Computed values

According to HSEsol, the (100) surface of Mg2Cd3STe4 (space group Imm2) (6.7 Å film) has an ionization energy of 6.1 eV.

According to r2SCAN meta-GGA, a (001)-oriented tetragonal HoTiGe surface (space group P4/nmm, #129) (7.6 Å thin film) (remark: doubtful: the cell isn't fully relaxed) has a vacuum work function of 2.5 eV.

According to HSE06 hybrid DFT, Sr substituting for Ag (Sr_Ag) in α′-Ag3In (space group Pm-3m, #221) (1/24 substitution) (remark: doubtful) has a substitution energy E_sub of 0.2 eV.

According to PET-OMat-S (machine-learned potential), a neutral Ne interstitial in Y2Zn3Ge (space group Fmmm) (36-atom cell, from the pure elements) has a defect formation energy of 2.6 eV.

At the HSE06 hybrid DFT level, Cu substituting for Ag (Cu_Ag) in cubic MgTiAuAg (space group F-43m, #216) (1/8 substitution) shows a substitution energy E_sub of -0.1 eV.

At the HISS level, tetragonal CuZnCr4S8 (space group I-4m2, #119) shows a maximum local spin moment of 2.944 Bohr magnetons.

At the r2SCAN meta-GGA level, a (11-20)-oriented rhombohedral LuTlPo2 surface (space group R-3m, #166) (8.8 Å thin film) shows an EA of 3.3 eV.

According to rMS-RPBEl, monoclinic Sc3Ni7B2 (space group C2/m, #12) has a density of states N(E) averaged over approximately E_F ± 0.4 eV of 0.544 states/eV per atom.

According to GGA-PBEsol, cubic Mo12Sn3Pb (space group Fm-3, #202) has a formation energy per atom of 0.1 eV atom⁻¹.

According to r²SCAN+D3(BJ), Pt substituting for Se (Pt_Se) (site 1 of 3) in monoclinic HfSe3 (space group P21/m, #11) (1/24 substitution) has an a-axis lattice constant of 5.319 Å, a lattice parameter b of 3.725 Å, a cell parameter along the c axis of 9.488 Å, an average distance from the dopant site to its nearest neighbor of 2.393 Å and an atomic volume change ΔΩ/Ω_0 of -1.400 %.

At the r2SCAN meta-GGA level, a neutral Zr-on-Hf antisite in Y2HfZrN4 (space group P2/m) (32-atom cell, from the pure elements) shows a defect formation energy of 0.0 eV.

According to HLE17, monoclinic IrP2 (space group P21/c, #14) has a calculated minimum direct band gap of 1.269 eV.

At the HSE06 hybrid DFT level, bromellite (BeO) shows a calculated widest band gap in the vicinity of the Fermi level of 9.585 eV and a calculated gap between the highest occupied and lowest unoccupied levels of 9.585 eV. Experiment gives it a band gap of 10.6 eV (wurtzite).

According to r2SCAN meta-GGA, Fe3Al2Si (space group P63/mmc) has a density of states N(E) averaged over approximately E_F ± 0.4 eV of 0.425 states/eV per atom, a DOS spin polarization near E_F of -18.40 % and a maximum local spin moment of 1.971 Bohr magnetons.

At the HSE06 hybrid DFT level, a (100)-oriented tetragonal TiVAs surface (space group P4/nmm, #129) (8.9 Å thin film) (remark: doubtful: it includes the strain energy of another functional's geometry) shows a surface energy σ of 2.2 J m-2.

According to optB88-vdW, the (10-10) surface of Ta2RuAl3 (space group P63/mmc) (8.8 Å film) has a density of states N(E) averaged over approximately E_F ± 0.2 eV of 0.634 states/eV per atom.